{"formula": "orthorhombic In4B4As3Sb5", "sg": "Pmm2, #25", "xc": "DFT-r2SCAN", "longest Sb bond length in the first coordination shell [Å]": 2.360}
{"formula": "cubic LaB6", "sg": "Pm-3m, #221", "experimental value": "Poisson's ratio = 0.2, Debye temperature = 396 K", "xc": "DFT-PBEsol", "Poisson's ratio (Voigt–Reuss–Hill average)": 0.203, "polycrystalline longitudinal elastic wave velocity vl [km/s]": 8.666, "isotropic aggregate VS [km/s]": 5.293, "elastic-constant Debye temperature TD [K]": 805.6}
{"formula": "ScInYGaN4", "sg": "P2/m", "xc": "DFT-PBE", "remark": "doubtful: the gap is so narrow that the bands may be inverted", "hole eff. mass (directional harmonic avg.) [m_e]": 0.521}
{"formula": "trigonal Lu2ScCd9", "sg": "P-3m1, #164", "xc": "DFT-PBE", "density of states within about 0.4 eV of the Fermi energy [states/eV per atom]": 0.726}
{"formula": "hexagonal Ge5Si", "sg": "P-62m, #189", "xc": "DFT-PBE", "volume per atom [Å³ per atom]": 23.3}
{"formula": "trigonal ordered W0.5Mo0.5N", "sg": "P-3m1, #164", "xc": "DFT (LDA)", "density of states within about 0.2 eV of the Fermi energy [states/eV per atom]": 0.447, "avg. Fermi velocity vF [10⁵ m/s]": 7.308}
{"formula": "cubic KTaO3", "sg": "Pm-3m, #221", "case": "under biaxial strain of +1.6% in the (111) plane", "experimental value": "unstrained KTaO3 (perovskite, Pm-3m): electron mass = 0.8 m_e (density-of-states, Seebeck coefficient)", "xc": "revPBE", "remark": "doubtful: the result may have an error that comes from the set-up or the analysis", "effective mass of electrons [m_e]": 0.41}
{"formula": "hexagonal MgCd2Te3", "sg": "P6_3mc, #186", "xc": "DFT-PBEsol", "volume per atom [Å³ per atom]": 34.1}
{"formula": "cubic RbMnF3", "experimental value": "shear modulus = 34.1 GPa (perovskite (cubic), 295 K, Hill average from single-crystal constants, ultrasonic pulse), C11 = 117.4 GPa (300 K, continuous-wave ultrasonic transmission), C12 = 42.2 GPa (single crystal, 300 K, sound velocity), C44 = 31.93 GPa (300 K, continuous-wave ultrasonic transmission)", "xc": "DFT-r2SCAN", "remark": "not the ground state", "GH [GPa]": 34.62, "VRH-averaged elastic modulus E [GPa]": 89.81, "second-order elastic constant C11 [GPa]": 129.3, "second-order elastic constant C12 [GPa]": 45.96, "second-order elastic constant C44 [GPa]": 30.57, "largest local magnetic moment (spin contribution) [Bohr magnetons]": 4.626}
{"formula": "rhombohedral BaFe2ZrO6", "sg": "R3, #146", "xc": "DFT-PBEsol", "largest local magnetic moment (spin contribution) [Bohr magnetons]": 3.648}
{"formula": "hexagonal RbVCl3", "sg": "P6_3/mmc, #194", "experimental value": "ordered moment = 2.3 μB (for V, extrapolated to 0 K)", "xc": "LDA (VWN)", "largest local magnetic moment (spin contribution) [Bohr magnetons]": 2.063}
{"formula": "SrPbZrHfO6", "sg": "I-4", "xc": "DFT-HSE06", "calculated electronic band gap [eV]": 4.57}